Computed values

At the constrained RPA (on r2SCAN's bands without spin) level, V2Cs6Br5F7 in P4/mmm (bands: r2scan) shows a repulsion U in the frontier d bands by constrained RPA of 7.2 eV, a Hund's coupling J in the frontier d bands by constrained RPA of 0.54 eV, a ratio U/W of the frontier d bands by constrained RPA of 5.88 and a ratio of the cost of moving an electron between two ions to its orbitals' spread by hopping of 5.38. In the lab, NiAs2 (Pbca) shows a density of 7.244 g/cm³ (pararammelsbergite, 300 K). According to DFT (r2SCAN), α-nickel diarsenide has a density of 7.20 g/cm³, an energy above competing phases of -53 meV/atom, a cohesive energy of 3.74 eV/atom and a states at Fermi level of 0.15 per eV per atom. As measured, BeF2 (amorphous, vitreous) has a density of 2 g/cm³. As measured, BeF2 (phase not stated) has a cohesive energy of 5.187 eV per atom. According to r2SCAN+rVV10, BeF2 in P-62c has a density of 2.37 g/cm³ and a cohesive energy of 5.39 eV/atom. According to DFT (r2SCAN), CdSiN2 in Pna2_1 has a density of 5.90 g/cm³, an energy above competing phases of 17 meV/atom and a cohesive energy of 4.56 eV/atom. According to hybrid DFT (HSE06), InHgF5 in Pmmm has a formation energy of -2.1 eV/atom. At the DFT (r2SCAN) level, TiCrSr2O6 in P4/mbm shows a largest atomic moment of 1.63 μB and a magnetisation of 0.00 T. At the r2SCAN+rVV10 level, InTeO3Br in P2_1/c shows a formation energy of -1.4 eV/atom. According to r2SCAN+rVV10, V2O3F2 in Cmmm has a density of 3.75 g/cm³, an energy above competing phases of 31 meV/atom, a cohesive energy of 5.74 eV/atom and a states at Fermi level of 0.37 per eV per atom. Experiment gives SrSi2 (I41/amd) a volume of 22.63 Å³/atom (diffraction). At the DFT (r2SCAN) level, beta-SrSi2 in I41/amd shows a volume of 23 Å³/atom. According to PBEsol+DMFT at 600 K, paramagnetic, In3Mn2Li3O8 in R3m (double counting: following, kelvin: 600) has a paramagnet's gap by DMFT of 2.1 eV, a paramagnet's largest lasting local moment along one axis by DMFT of 4.8 μB and a largest instantaneous local moment along one axis by DMFT of 4.82 μB. According to DFT (r2SCAN), rubidium aluminum molybdate (RbAlMo2O8) in P-3 has a volume of 16 Å³/atom. According to DFT (r2SCAN), RhRu2MnSm2Si4 in C222 has a volume of 17 Å³/atom. At the r2SCAN+rVV10 level, MgCsSb in P4/nmm shows a density of 4.33 g/cm³ and a cohesive energy of 2.55 eV/atom. At the DFT-PBE level, CoMg2 in I4/mcm shows a density of 3.44 g/cm³, an energy above competing phases of 63 meV/atom, a cohesive energy of 2.62 eV/atom and a states at Fermi level of 0.52 per eV per atom. At the hybrid DFT (HSE06) level, LiGeN2 in Pna21 shows a volume of 12 Å³/atom. At the r2SCANh level, InBaO2Cl in P-6m2 shows a formation energy of -1.9 eV/atom. At the DFT (r2SCAN) level, Ta5Si3C Nowotny phase shows a volume of 14 Å³/atom. According to DFT-PBE, AgBrCl8 in Pccm has a formation energy of -0.1 eV/atom. At the hybrid DFT (HSE06) level, BaThBr6 in C2/m shows a theoretical band gap of 4.3 eV. At the rev-vdW-DF2 level, Cu6GeTe2 in R-3m shows a net magnetic moment of 0.0 μB/atom. At the DFT-PBE level, YLaS2 in R-3m shows a formation energy of -2.1 eV/atom. At the hybrid DFT (HSE06) level, boron triiodide (BI3) in P6_3/m shows a theoretical band gap of 3.6 eV. According to r2SCAN with independent particles and HSE06's gap, thortveitite-type indium disilicate (gap: HSE06, wavelength: 589, thickness: 500) has an electronic permittivity by independent particles of 3.02. At the r2SCAN+U level, U2NaO6 in R3 (remark: the magnetic order is undecided) shows a net magnetic moment of 0.1 μB/atom. According to DFT (r2SCAN), In3HgAu2Y3 in P-62m has a formation energy of -0.8 eV/atom. At the DFT (r2SCAN) level, RuCo2YB2 in Cmmm (no spin) shows a formation energy of -0.4 eV/atom. At the hybrid DFT (HSE06) level, cesium platinide (Cs2Pt) in P6_3/mmc shows a theoretical band gap of 2.5 eV. Measurements on WO3 (P21/c) find a volume of 13.24 Å³/atom (diffraction). According to DFT (r2SCAN), tungsten(VI) oxide (WO3) in R3c has a volume of 13 Å³/atom. As measured, CoGeO3 (orthopyroxene, Pbca) has a Néel temperature of 32 K (approximate, neutron diffraction). At the PBE force theorem, Monte Carlo level, cobalt metagermanate (CoGeO3) in R-3 (transition: Néel) shows a Néel temperature by the force theorem of 185 K. At the HSE06 with spin-orbit coupling level, Tl3TaTe4 in I-43m shows an excess of the least direct gap over the band gap by HSE06 with spin-orbit coupling of 0.17 eV and a narrowing of HSE06's band gap by spin-orbit coupling of 0.32 eV. At the DFT-PBE level, HoAsS in Pnma shows a formation energy of -1.6 eV/atom. According to DFT (r2SCAN), AlY2Ge3 in Pnma has a net magnetic moment of 0.0 μB/atom.